At the optB88-vdW level, AlAg (I41/amd, no. 141) shows a volume per atom of 17.0 Å³ per atom. As measured, AlAg (R-3m) has a volume of 17.18 Å³/atom (diffraction). According to PET-OMat-S (machine-learned potential), BeCdSSe (P3m1, no. 156) has a volume per atom of 21.5 Å³ per atom.